compound & space group & case & functional & remark & result & measured \\
\hline
galena (PbS) & - & - & DFT (PBEsol) & without LO-TO splitting & highest Γ-point phonon frequency 69 cm⁻¹ & highest zone-centre phonon = 65 cm⁻¹ (at 300 K) \\
Cs$_{2}$PbCl$_{6}$ & Fm$\bar{3}$m, No. 225 & -1.2% isotropic strain within the (001) plane & DFT (PBEsol) & - & theoretical density 4.080 g cm⁻³; mean nearest-neighbour distance 2.782 angstrom; minimum first-shell distance around Cs 3.641 angstrom; longest Cs bond length in the first coordination shell 3.682 angstrom; ε$_{zz}$ (z normal to the (001) plane) 1.097 % & - \\
NaMgAs & P4/nmm, No. 129 & +2% biaxial strain in (001), no Poisson relaxation & PET-OMat-S (machine-learned potential) & - & ΔE vs. the undeformed cell 4.359 meV atom⁻¹; average in-plane stress (tensile positive) 1.421 GPa & - \\
LaAuGa & P6$_{3}$/mmc, No. 194 & - & DFT (PBEsol) & without LO-TO splitting & highest Γ-point phonon frequency 180 cm⁻¹ & - \\
theta-Al2Cu & I4/mcm & at 1.5 GPa & DFT (PBEsol) & - & lattice parameter a 5.970 angstrom; unit-cell parameter c 4.810 angstrom; theoretical density 4.553 g cm⁻³; mean nearest-neighbour distance 2.500 angstrom; minimum first-shell distance around Cu 2.405 angstrom; longest Cu bond length in the first coordination shell 2.547 angstrom & Al2Cu (θ (tetragonal), I4/mcm) at ambient pressure: a = 6.07, c = 4.87 Å (precipitate in Al alloy matrix); Al2Cu (θ, I4/mcm) at ambient pressure: density = 4.27 g/cm³ \\
TaMoCAs & P3m1 & - & SevenNet-l3i5 (machine-learned potential) & - & lowest zone-center optical phonon frequency (negative if imaginary) 94.30 cm⁻¹ & - \\
Al$_{2}$BAs$_{3}$ & I$\bar{4}$m2, No. 119 & -1% isotropic strain within the (110) plane & DFT (PBEsol) & without LO-TO splitting & highest Γ-point phonon frequency 586 cm⁻¹ & - \\
In2GaAlN4 & P-42m & - & DFT (PBEsol) & - & theoretical density 6.087 g cm⁻³; mean nearest-neighbour distance 1.980 angstrom; lattice parameter a 4.687 angstrom; unit-cell parameter c 4.748 angstrom; average distance from the N site to its 4 nearest neighbors 2.043 angstrom & - \\
AlBN$_{2}$ & P$\bar{4}$m2, No. 115 & -2% isotropic strain within the (110) plane & DFT (PBEsol) & - & ε$_{zz}$ (z normal to the (110) plane) 1.810 % & - \\
hexagonal close-packed Mg & - & under 2 GPa & DFT-LDA & - & mean carrier speed at the Fermi energy 10.70 10⁵ m/s & - \\
Ga$_{4}$P$_{3}$N & P$\bar{4}$3m, No. 215 & - & PET-OMAD-S (machine-learned potential) & - & cell volume per atom 17.6 Å^3/atom & - \\
hexagonal close-packed Ag & - & uniaxially strained by +2% along [1$\bar{1}$00] & DFT (PBEsol) & - & room-temperature resistivity 2.0 uOhm cm & unstrained Ag (Fm-3m): resistivity = 1.59 μΩ cm (bulk) \\